At the MACE-MPA-0 (machine-learned potential) level, Mg2Si2PSbAs2 (C2) shows a volume of 24.6 Å3/atom.
According to r²SCAN, MgCdHg3S5 (magnesium cadmium mercury sulfide) (R3m) ((10-10) plane strained biaxially by -4.5%) has a volume of 24.2 Å3/atom.
At the HSE06 level, BaSrGe (barium strontium germanide) (F-43m) (in the BaSrSi lattice) shows a theoretical Eg (direct) of 0.560 eV.
At the PBEsol+SOC level, PtAlSn intermetallic (F-43m) shows a mean density of states in a window of roughly ±0.2 eV centred on EF of 0.331 states/eV per atom and a mean carrier speed at the Fermi energy of 9.280 10⁵ m/s.
According to r2SCAN+SOC, YZrZn2 intermetallic (Amm2) (remark: doubtful: it includes the strain energy of another functional's geometry) has a ΔHf of -0.25 eV per atom.
At the LDA level, W2RhCuAl8 intermetallic (P312) shows a volume of 14.4 Å3/atom.
According to PET-OMAD-S (machine-learned potential), BaSrAsBr (R3m) (remark: without LO-TO splitting) has a highest optical phonon frequency at Γ of 161 cm⁻¹.
At the HSEsol level, AuCuGa intermetallic (P3m1) shows a mean density of states in a window of roughly ±0.2 eV centred on EF of 0.230 states/eV per atom and a mean carrier speed at the Fermi energy of 11.08 10⁵ m/s.
At the PET-OMAD-S (machine-learned potential) level, ScInN2 (P-3m1) (remark: without LO-TO splitting) shows a highest optical phonon frequency at Γ of 630 cm⁻¹.
According to vdW-DF-cx, orthorhombic tungsten monophosphide has a volume of 14.4 Å3/atom. Experimentally, WP (Pnma) has a volume of 14.39 Å³/atom (diffraction).
At the MACE-MPA-0+D3(BJ) (machine-learned potential) level, Hf3TiN4Br4 (Pm) shows a bulk modulus of 58 GPa.
At the r²SCAN level, Ag3VTe4 (silver vanadium telluride) (P-43m) shows a min. optical phonon freq. at Γ (imag. as negative) of 33.95 cm⁻¹.
According to PET-OMat-S (machine-learned potential), V2Pd intermetallic (P4/nmm) has a ΔHf of -0.18 eV per atom.
At the vdW-DF-cx level, Y2ZnGa intermetallic (Amm2) shows a mean density of states in a window of roughly ±0.2 eV centred on EF of 1.052 states/eV per atom and a mean carrier speed at the Fermi energy of 2.560 10⁵ m/s.
At the r2SCAN-L level, SnGe3 (tin germanide) (P3m1) (-3% uniaxial deformation along [11-20]) shows a volume of 25.6 Å3/atom.
At the r²SCAN level, FrTlIBr (P2/m) shows an electron effective mass m* of 0.45 m0.